First-principles data

| formula | symmetry | case | functional | result | observed |
|---|---|---|---|---|---|
| Ba3Sc2Cu2O5S2 | I4/mmm, No. 139 | - | r2SCAN | a 4.146 Å; c-axis length 27.19 Å; calculated density 5.494 g/cc; mean nearest-neighbor separation 2.313 Å; shortest bond length from Ba to its first coordination sphere 2.688 Å; maximum first-shell Ba–neighbour separation r_max 3.076 Å | a = 4.145, c = 27.124 Å (synchrotron powder XRD) |
| Sr2W3O8 | C2/m, No. 12 | (010) biaxial strain, ε = -1.2% | r2SCAN | a 12.18 Å; unit-cell edge length b 5.915 Å; c-axis length 4.896 Å; calculated density 8.299 g/cc; mean nearest-neighbor separation 2.080 Å; shortest bond length from W to its first coordination sphere 2.013 Å | - |
| C4H3N3 | Pc, No. 7 | at a pressure of 3 GPa | r2SCAN+D3(BJ) | a 5.306 Å; unit-cell edge length b 3.380 Å; c-axis length 10.03 Å; calculated density 1.728 g/cc; mean nearest-neighbor separation 1.137 Å; shortest bond length from C to its first coordination sphere 1.075 Å | C4H3N3 (Pc): a = 5.723, b = 3.696, c = 10.244 Å (158 K, on the paper's own axes) |
| HfAu5Zn4 | P4/mmm, No. 123 | - | r2SCAN | a 3.145 Å; c-axis length 16.51 Å; calculated density 14.48 g/cc; mean nearest-neighbor separation 2.754 Å; shortest bond length from Zn to its first coordination sphere 2.732 Å; maximum first-shell Zn–neighbour separation r_max 2.750 Å | - |
| TlPbGeO3F | P-6m2, No. 187 | - | HSE06 | a 5.902 Å; c-axis length 4.713 Å; calculated density 6.438 g/cc; mean nearest-neighbor separation 2.053 Å; shortest bond length from Pb to its first coordination sphere 2.357 Å; maximum first-shell Pb–neighbour separation r_max 2.357 Å | - |
| CrRu3 | Pm-3m, No. 221 | - | r2SCAN | a 3.745 Å; calculated density 11.23 g/cc; mean nearest-neighbor separation 2.648 Å; shortest bond length from Ru to its first coordination sphere 2.648 Å; maximum first-shell Ru–neighbour separation r_max 2.648 Å | - |
| Sr2Pd4As3 | I-4m2, No. 119 | (001) biaxial strain, ε = -1% | r2SCAN | a 4.294 Å; c-axis length 20.16 Å; calculated density 7.378 g/cc; mean nearest-neighbor separation 2.651 Å; shortest bond length from Sr to its first coordination sphere 3.242 Å; maximum first-shell Sr–neighbour separation r_max 3.556 Å | - |
| Ta3Mn7FeAl | P3m1, No. 156 | - | r2SCAN | a 4.830 Å; c-axis length 7.769 Å; calculated density 10.69 g/cc; mean nearest-neighbor separation 2.518 Å | - |